GW (G0W0@PBE) gives Al3AsSb2 [No. 156] (+1.5% (11-20) biaxial strain) a calculated E_g^dir of 0.910 eV.
PBE+D3(BJ) predicts that Ba3SrSn4O12 [Pmm2] (-1.2% uniaxial strain along [100]) has a calculated E_g^dir of 1.186 eV.
PBE predicts that ordered WSe0.5Te1.5 [No. 156] (-2.4% (0001) biaxial strain) has a calculated E_g^dir of 1.018 eV.
HSE06 gives Cu2InScO4 [No. 162] (+3% axial strain in the [0001] direction) a calculated E_g^dir of 2.377 eV.
PBEsol predicts that 8H-SiC (+2% (0001) biaxial strain) has a calculated E_g^dir of 2.748 eV. Experimentally, unstrained SiC (3C, F-43m) has a smallest direct gap of 6.0 eV (298 K).
GW (G0W0@PBE) predicts that ordered Ba0.5Sr0.5ZrO3 [No. 123] has a calculated E_g^dir of 4.946 eV.
PBEsol+D3 gives cubic double perovskite Ba2BiSbO6 (-1.2% (001) biaxial strain) a calculated E_g^dir of 2.583 eV.
PBE0@PBE gives AlBAs2 [No. 160] (+3% axial strain in the [0001] direction) a calculated E_g^dir of 2.003 eV.
HSE06@PBE predicts that ordered W0.5Mo0.5Se0.75Te1.25 [No. 156] (remark: doubtful: the step to a band edge, which was taken from another method's bands, may not hold here) has a calculated E_g^dir of 0.808 eV.
HSEsol predicts that a two-dimensional (2D) nanosheet of BiSbSe3 (both in-plane lattice constants changed by +3%) has a calculated E_g^dir of 1.068 eV.
HSE06 predicts that ordered W0.5Mo0.5SSe [No. 187] has a calculated E_g^dir of 0.922 eV. Experimentally, W0.5Mo0.5SSe (alloy, P63/mmc) has an optical gap of 1.74 eV (nanostructure, UV-Vis absorbance).
PBEsol predicts that MgHf2O5 [No. 63] (-1% (010) biaxial strain) has a calculated E_g^dir of 4.772 eV.